| Formula | Symmetry | Case | experiment | Method | Remark | Result |
|---|---|---|---|---|---|---|
| beryllonite (sodium beryllium phosphate) | - | - | refractive index = 1.558 (beryllonite, at 589 nm, single listed index), size of the birefringence = 0.009 (beryllonite, single crystal, at 589 nm) | HSE06 | of the electrons alone, at long wavelengths | refractive index (RI) 1.54; linear birefringence 0.00937 |
| chalcopyrite silver indium selenide | - | cell and ions relaxed in r2SCAN+rVV10 | band gap = 1.2 eV (polycrystal, 295 K, optical transmittance) | B3LYP | - | theoretical band gap 1.1 eV |
| sylvanite AuAgTe4 | - | - | bulk modulus = 41.1 GPa (low-pressure monoclinic P2/c, single crystal, 300 K, high-pressure XRD) | PET-MAD, Reuss's bound at 300 K, on a structure that the potential relaxed and DFT didn't | - | incompressibility 24 GPa |
| BaCrO4 (barium chromate) | Pnma, no. 62 | - | - | SCAN | from a calculation that gave no moduli | elastic stiffness c11 96.8 GPa; elastic stiffness c12 49.3 GPa; elastic stiffness c13 42.3 GPa; elastic stiffness c33 111 GPa; elastic stiffness c44 0.1 GPa; elastic stiffness c66 19.7 GPa |
| gamma-titanium aluminide | P4/mmm, no. 123 | - | - | LAK | in its own antiferromagnetic order | net magnetization 0.0 μ_B/atom |
| α-molybdenum disilicide | - | - | bulk modulus = 191.8 GPa (tetragonal, about 95% dense, 5.991 g/cc) | LDA | - | incompressibility 227 GPa |
| Ru2USi2 | I4/mmm, no. 139 | - | - | rVV10 | the same as without the splitting, since it is a metal in rVV10 | maximum Gamma-point phonon wavenumber with the LO-TO correction 425 1/cm |
| Cu3Au-type Pt3Sc | - | - | a = 3.954 Å (diffraction) | PBEsol | - | lattice constant a 3.952 angstrom |
| alpha-lithium zinc phosphate | - | - | - | HSE06 | - | theoretical band gap 6.3 eV |
| EuPO4 (europium phosphate) | P2_1/c, no. 14 | - | - | B3LYP | - | theoretical minimum direct energy gap 2.76 eV |
| hercynite (iron aluminate) | - | - | formation enthalpy = -1969 kJ/mol (298 K) | RPBE | - | E_form -2.2 eV atom⁻¹ |
| zircon-type neodymium vanadate | - | - | - | r2SCAN+D3 | the highest polar mode's | TO phonon frequency at Γ 818 1/cm |